Computed values

titanium dioxide (P2₁/c, no. 14) by r²SCAN → shear modulus 104 GPa, Young's modulus 270 GPa [measured: TiO2 (P42/mnm): Young's modulus 285.1 GPa (Hill average of measured elastic constants); TiO2 (phase not stated): shear modulus 112 GPa]
Sr₃Pd₄H₁₂ (P4/mmm, no. 123) by r²SCAN → volume 11 Å³/atom
tantalum diselenide (R3̄m, no. 166) by r2SCAN+rVV10 → elongation of the equilibrium shape 1, flatness of the equilibrium shape 2.47, share of the equilibrium shape on its main form of face 41 %, mean surface energy of the equilibrium shape 0.36 J/m², formation energy of a 5 nm particle -0.847 eV per atom, sphericity of the equilibrium shape 0.80
Ba8Ga4HfTiTe2O24 (R-3m) by HSE06 → theoretical band gap 4.8 eV